8H-ZnS [P63mc], +0.8% biaxial strain in the (11-20) plane
functional: GW (G₀W₀@r²SCAN)
calculated bandgap: 3.55 eV
measured: unstrained ZnS (8H, P63mc): band gap = 3.83 eV

HfCu₄Au [F4̄3m], on the lattice of HfNi4Au
functional: HSE06
calculated bandgap: 0.00 eV

Bi₂STeF₂ [P3m1]
functional: HSE06+D3
calculated bandgap: 1.81 eV

ordered Sr₀.₅Ca₀.₅N₂ [C2], +2% uniaxial strain along [010]
functional: HSE06
calculated bandgap: 0.00 eV

ordered Hf₀.₇₅Zr₀.₂₅O₂ [P4̄m2], -2.25% biaxial strain in the (100) plane, other dimensions held
functional: PBEsol
calculated bandgap: 4.22 eV

LaAlCN₂O₂ [P3m1]
functional: PBE0
calculated bandgap: 4.73 eV

BSi₂As [I4̄2d], +1.5% biaxial strain in the (001) plane, other dimensions held
functional: r2SCAN
calculated bandgap: 0.30 eV

Tl₃VSe₂S₂ [Fmm2]
functional: LDA
calculated bandgap: 1.09 eV

scandium niobate [C2/c]
functional: HSE06
calculated bandgap: 4.92 eV
measured: ScNbO4 (monoclinic wolframite-type, P2/c): band gap = 4.8 eV (powder, UV-vis diffuse reflectance)

Ta6O [C2/m]
functional: HSE06
calculated bandgap: 0.00 eV

ordered Hg₀.₂Zn₀.₈Se₀.₄Te₀.₆ [R3m], -2.4% uniaxial strain along [11-20]
functional: TM
calculated bandgap: 0.00 eV

AlB2-type hafnium diboride, +3% uniaxial strain along [11-20], other dimensions held
functional: HSE06
calculated bandgap: 0.00 eV
measured: unstrained HfB2 (P6/mmm): band gap = 0 eV (a metal, no gap)

MgCu₂GeTeSe₃ [Cm]
functional: GW (G₀W₀@r²SCAN)
calculated bandgap: 0.72 eV

CN [Pnnm], +1% biaxial strain in the (010) plane, other dimensions held
functional: DD-r²SCANH
calculated bandgap: 5.55 eV

Ba2ZnWO6 [Fm-3m]
functional: HSE06
calculated bandgap: 4.59 eV

ordered Sn₀.₈Ge₀.₂Se [I4]
functional: HSE06
calculated bandgap: 0.61 eV